## CaMgSe2 (R3m, no. 160)
DFT (PBEsol) results
remark: doubtful
phonon thermal conductivity along the c-axis at 300 K: 2.490 W m-1 K-1

## AuBaSi (P-6m2, no. 187)
r2SCAN meta-GGA results
phonon resistivity ρph perpendicular to c at T = 300 K: 27.99 μΩ cm
c-axis ρe-ph at 300 K: 365.1 μΩ cm
electron-phonon coupling strength λ: 0.618
electron mean free path (EMFP) at 300 K: 4.482 nm

## PtIr5 (Cmmm, no. 65), +2% biaxial strain in the (001) plane, other dimensions held
HSE12s results
density of states within about 0.2 eV of the Fermi energy: 0.829 states/eV per atom
total energy per atom referenced to zero strain: 28.66 meV atom⁻¹
average in-plane normal stress (+ tensile, − compressive): 15.41 GPa

## PTaO4 (Cm)
r2SCAN+D3(BJ)-ATM results
remark: doubtful
effective mass of electrons: 0.69 m_e

## ZnSnSe2 (Pmmn, no. 59)
r2SCAN meta-GGA results
remark: doubtful: it includes the strain energy of another functional's geometry
formation energy from the elements: -0.52 eV atom⁻¹

## SrGeO3 (Pm-3m, no. 221)
GAM results
formation energy from the elements: -1.90 eV atom⁻¹

## Sc2SrS4 (I422, no. 97)
rev-vdW-DF2 results
mean atomic volume: 25.6 Å^3/atom
measured: Sc2SrS4 (Pnma): volume = 21.44 Å³/atom (diffraction)

## Sn2InNi3 (P6/mmm, no. 191), -1.5% biaxial strain in the (0001) plane
PET-OMat-S (machine-learned potential) results
total energy per atom referenced to zero strain: 5.980 meV atom⁻¹
average in-plane normal stress (+ tensile, − compressive): -3.768 GPa

## InMn2Ge (P4/mmm, no. 123)
DFT (PBEsol) results
polycrystalline P-wave velocity: 4.982 km s⁻¹
transverse elastic wave velocity in the polycrystal: 2.706 km s⁻¹
Debye temperature ΘD from the average sound velocity: 371.6 K

## GaScZnSe3Te (P1, no. 1)
HSE12 results
calculated bandgap energy: 2.79 eV

## In5N3Sb2 (R-3m)
HSE06 hybrid DFT results
formation energy from the elements: 0.30 eV atom⁻¹

## Mg2CdHgTe4 (P3m1), -1% biaxial strain in the (0001) plane
DFT (PBEsol) results
mean atomic volume: 33.5 Å^3/atom

## AlNb (P213, no. 198)
HSE06 hybrid DFT results
mean atomic volume: 17.2 Å^3/atom

## PdV6Sb (Pm-3, no. 200)
r2SCAN-L results
density of states within about 0.2 eV of the Fermi energy: 1.261 states/eV per atom
spin polarization P close to the Fermi level: 0.19 %
highest spin moment of any atom: 0.371 Bohr magnetons

## GdTaO4 (P2/c), -2% biaxial strain in the (001) plane
rev-vdW-DF2+U results
net magnetic moment μ: 1.17 μ_B/atom
measured: unstrained GdTaO4 (C2/c): saturation moment per atom = 1.147 μB (powder, saturating magnetisation at 2 K and 9 T)

## ordered Cd0.5Zn0.5O (Pmc21, no. 26)
r2SCAN meta-GGA results
mean atomic volume: 13.9 Å^3/atom

## Cr4N (Cmmm, no. 65), at 7.5 GPa
HSE06 hybrid DFT results
remark: without LO-TO splitting
highest phonon wavenumber at q = 0 (without LO–TO splitting): 643 1/cm

## Na2HgF5 (P4/mmm)
r2SCAN meta-GGA results
mean atomic volume: 17.7 Å^3/atom

## ordered Cd0.25Zn0.75O (P-4m2, no. 115), +1% uniaxial strain along [001]
DFT (PBEsol) results
total energy per atom referenced to zero strain: 0.197 meV atom⁻¹
σ (uniaxial, tension positive): 0.506 GPa

## SrCa3Ga2 (P4mm)
DFT (PBEsol) results
G_VRH: 18.92 GPa
modulus of elasticity (Hill average): 45.97 GPa
elastic stiffness coefficient c11: 51.55 GPa
elastic stiffness coefficient c12: 17.45 GPa
elastic stiffness coefficient c13: 16.77 GPa
elastic stiffness coefficient c33: 38.83 GPa

## Sn2Pd2Ba (C2/m, no. 12), +2.4% uniaxial strain along [100], other dimensions held
DFT (PBEsol) results
lowest Γ-point phonon frequency excluding acoustic modes (imaginary reported as negative): 53.70 1/cm

## Pb2Sn3SeTe4 (C2/m, no. 12)
optB88-vdW results
remark: doubtful: it includes the strain energy of another functional's geometry
formation energy from the elements: -0.39 eV atom⁻¹

## CrMoV2 (F-43m, no. 216), +1.5% biaxial strain in the (001) plane
r2SCAN meta-GGA results
mean atomic volume: 13.5 Å^3/atom

## ZnTe (P6422, no. 181), +2.4% biaxial strain in the (11-20) plane, other dimensions held
HSE06 hybrid DFT results
⟨dNN⟩: 2.736 Å
shortest Te–neighbor distance in the first coordination shell: 2.731 Å
maximum distance from Te to its first-shell neighbors: 2.750 Å